## hexagonal BaGaBO3F2 [P6_3/m, no. 176], Cd substituting for Ga, 1 in 6
OFR2 results
remark: doubtful: it includes the strain energy of another functional's geometry
substitution energy E_sub: 4.43 eV

## L12 NbRu3
DFT (LDA) results
density of states within about 0.4 eV of the Fermi energy: 1.115 states/eV per atom

## InGa4P5 [I-4m2]
mBEEF results
remark: doubtful: it includes the strain energy of another functional's geometry
formation energy from the elements: -0.42 eV atom⁻¹

## O′3-type Na3SbCo2O6
hybrid DFT (HSE06) results
CBM effective mass: 0.38 mₑ

## orthorhombic TiV6Mo5 (010) [Cmmm, no. 65], 19.4 Å film
vdW-DF3-opt2 results
remark: doubtful: it includes the strain energy of another functional's geometry
γ_surf: 2.87 J m-2

## tetragonal Ir4CuGa3 (100) [I4/mmm, no. 139], 10.6 Å film
DFT (r2SCAN) results
mean NN distance: 2.546 Å
slab thickness between the outermost nuclei: 8.869 Å
minimum distance between any two atoms: 2.491 Å

## tetragonal CsZn4P3 [P4/mmm, no. 123], Bi substituting for Zn, 1 in 16
DFT (r2SCAN) results
a-axis lattice constant: 4.185 Å
c: 10.25 Å
average of the 4 shortest interatomic distances from the doping site: 2.731 Å
volumetric strain based on volume per atom: 4.646 %

## tetragonal Pd6CuBi [P4/mmm, no. 123], Pb substituting for Bi, 1 in 4
SG4 results
remark: doubtful: it includes the strain energy of another functional's geometry
substitution energy E_sub: 0.17 eV

## Zr4NbN4 [I4/m], (100) surface, 14.1 Å film
hybrid DFT (HSE06) results
E_vac − E_F: 2.44 eV

## orthorhombic TlO4Cl (001) [Pnma, no. 62], 3.7 Å film
DFT (r2SCAN) results
CBM depth below vacuum: 2.54 eV

## rock-salt PbTe [Fm-3m]
DFT (LDA) results
bulk modulus B: 50 GPa
experimental value: bulk modulus = 39.8 GPa

## InGaSSe [P3m1], sheet, 2 layers
rVV10 results
energy of cleavage: 0.34 J m-2

## rhombohedral ordered Hg0.4Zn0.6Te [R3m, no. 160]
DFT-PBEsol results
volume per atom: 30.5 Å³/atom

## monoclinic ordered Ba0.5Ca1.5AuO2Cl [Pm, no. 6]
hybrid DFT (HSE06) results
calculated band gap E_g: 3.82 eV

## tetragonal MgRh4Zn2Ge [P4/mmm, no. 123]
DFT (r2SCAN) results
density of states within about 0.4 eV of the Fermi energy: 0.306 states/eV per atom

## hexagonal Y4ZnN3 [P6_3/mmc, no. 194], neutral Y vacancy (6-fold site), 48-atom cell, from the pure elements
BEEF-vdW results
remark: doubtful: it includes the strain energy of another functional's geometry
defect formation energy: 4.15 eV

## orthorhombic Fe2Ir (001) [Cmcm, no. 63], 6.0 Å film
DFT (r2SCAN) results
remark: not the ground state; doubtful
E_vac − E_F: 4.99 eV

## tetragonal Ir2PdSi2 (100) [P4/mbm, no. 127], 7.0 Å film
BLYP results
E_vac − E_F: 4.37 eV

## Co2Pt2NiAl, (110) film, about 8 Å thick
DFT-PBEsol results
E_vac − E_F: 5.08 eV

## CdZn2Se3, neutral Zn vacancy in a sheet, 36-atom cell, from the pure elements
r2SCAN+SOC results
remark: doubtful: it includes the strain energy of another functional's geometry
defect formation energy: 2.61 eV

## tetragonal VTa2NbC4 [I-4m2, no. 119], neutral vanadium on the Ta site (site 1 of 2), 32-atom cell
v2-sregTM results
density of states within about 0.4 eV of the Fermi energy: 0.426 states/eV per atom

## orthorhombic BeSiN2, Cu substituting for Si, 1 in 8
r2SCAN+rVV10 results
M_tot per cell: 3 μB
largest local spin magnetic moment μ_spin: 0.854 μB

## hexagonal Pd2InSb [P-6m2, no. 187], Ga substituting for In, 1 in 8
hybrid DFT (HSE06) results
substitution energy E_sub: 0.06 eV

## tetragonal Ni4S [P-42_1c, no. 114]
DFT (r2SCAN) results
density of states within about 0.2 eV of the Fermi energy: 0.805 states/eV per atom